Simulation summary

Experiment gives NbO3Sr (Pnma) a volume of 13.07 Å³/atom (diffraction). At the r2SCAN level, cubic NbO3Sr shows a volume of 13.2 Å³ per atom. When SeZn (F-43m) is measured, the volume is 22.55 Å³/atom (diffraction). At the r2SCAN level, cubic SeZn shows a volume of 22.7 Å³ per atom. At the r2SCAN level, rhombohedral Cl3CsGe [R3m, no. 160] shows a volume of 32.4 Å³ per atom. Experiment gives KNbO3 (P4mm) a volume of 12.98 Å³/atom (diffraction). At the r2SCAN level, tetragonal KNbO3 shows a volume of 13.0 Å³ per atom. At the r2SCAN+rVV10 level, zincblende GaSb shows a volume of 28.4 Å³ per atom. At the r2SCAN level, F3KPd [Pm-3m, no. 221] shows a volume of 15.5 Å³ per atom. According to r2SCAN, MgO3Zn2 [R3m, no. 160] has a volume of 11.8 Å³ per atom.